Calculated properties

AgGeSiP3 (Cm, monoclinic) by GW (G0W0@HSE06) -> theoretical bandgap energy 0.58 eV
AgZnAsO4 (I-4, tetragonal) by GW (G0W0@r2SCAN) -> theoretical bandgap energy 3.79 eV
Bi8Te6.75Se2.25 (R-3m, rhombohedral), random alloy by HSE06 -> theoretical bandgap energy 0.00 eV
CuAlP2Se6 (R3, rhombohedral) by GW (G0W0@r2SCAN) -> theoretical bandgap energy 2.45 eV
GdYCr2O8 (I-4m2) by HSE06 -> theoretical bandgap energy 1.83 eV
K2Ce(PO4)2 (I4_1/amd, tetragonal), r2SCAN-optimized structure by G0W0@r2SCAN, plus r2SCAN's shift by spin-orbit coupling -> theoretical bandgap energy 3.61 eV [experiment: K2Ce(PO4)2 (P21/c): band gap = 2.46 eV (optical absorption)]
MgNi2O4 (C2/m) by HSE06 -> theoretical bandgap energy 1.42 eV
wakefieldite-(Nd) (NdVO4), r2SCAN-optimized structure by G0W0@HSE06 (remark: 4f levels left out) -> theoretical bandgap energy 5.29 eV [experiment: optical gap = 3.72 eV (zircon, single crystal, 298 K, direct, from Urbach-edge fit, optical absorption)]
MgGa2V3O8 (C2, monoclinic) by r2SCAN -> theoretical bandgap energy 0.42 eV
Zn3InAlO6 (R3m, rhombohedral) by GW (G0W0@r2SCAN) -> theoretical bandgap energy 3.83 eV
Ti2Pd4In3 (C2/m, monoclinic) by r2SCAN -> theoretical bandgap energy 0.00 eV
Ti2TaO6 (P4_2nm, tetragonal) by r2SCAN+U -> theoretical bandgap energy 0.90 eV
Sc6AtO12 (R-3, rhombohedral) by HSE06 -> theoretical bandgap energy 1.30 eV
Bi5CuS8 (C2, monoclinic) by GW (G0W0@HSE06) -> theoretical bandgap energy 0.77 eV
KCr4VSe8 (P-1, triclinic) by HSE06 -> theoretical bandgap energy 1.03 eV
CsV4S8 (C2, monoclinic) by HSE06 -> theoretical bandgap energy 0.58 eV
KCa2CeBr8 (P2/m, monoclinic) by HSE06 -> theoretical bandgap energy 4.83 eV
Ca4V2O9 (P-3c1, trigonal) by GW (G0W0@r2SCAN) -> theoretical bandgap energy 3.72 eV
NaNp2F8 (C2/m) by HSE06 -> theoretical bandgap energy 0.11 eV
Y6ZrO12 (R-3, rhombohedral) by r2SCAN -> theoretical bandgap energy 0.26 eV
lacunar spinel GaV4S8 (F-43m, cubic), r2SCAN-optimized structure by HSE06 -> theoretical bandgap energy 0.53 eV [experiment: band gap = 0.26 eV (cubic lacunar spinel, single crystal, 300 K, infrared reflectivity)]
Sr3V2O3S4 (P63) by HSE06 -> theoretical bandgap energy 2.04 eV
CuIn3P2Te2 (P-4m2, tetragonal) by GW (G0W0@r2SCAN) -> theoretical bandgap energy 0.76 eV
Cu2Al2Te3Se (C2) by GW (G0W0@r2SCAN) -> theoretical bandgap energy 2.21 eV
Rb2ThF6 (P-62m, hexagonal) by GW (G0W0@r2SCAN) -> theoretical bandgap energy 10.74 eV
Fr2CuF8 (I4/mmm) by HSE06 -> theoretical bandgap energy 2.28 eV
orthorhombic LaScO3 by GW (G0W0@r2SCAN) -> theoretical bandgap energy 6.43 eV [experiment: band gap = 6.0 eV (onset of optical conductivity)]
Ba5NbN4F2 (Amm2, orthorhombic) by HSE06 -> theoretical bandgap energy 0.79 eV
Sr3Cu2Sc2O5S2 (I4/mmm), on the r2SCAN structure by G0W0@PBE -> theoretical bandgap energy 3.19 eV [experiment: band gap = 3.14 eV (undoped)]
Nb2Co2AlSb (I-42d, tetragonal) by GW (G0W0@r2SCAN) -> theoretical bandgap energy 0.89 eV
AgMg2InSe4 (Cm, monoclinic) by GW (G0W0@r2SCAN) -> theoretical bandgap energy 1.57 eV
Bi6Cu3S10I (Pnma), on the r2SCAN structure by G0W0@r2SCAN, plus r2SCAN's shift by spin-orbit coupling -> theoretical bandgap energy 1.00 eV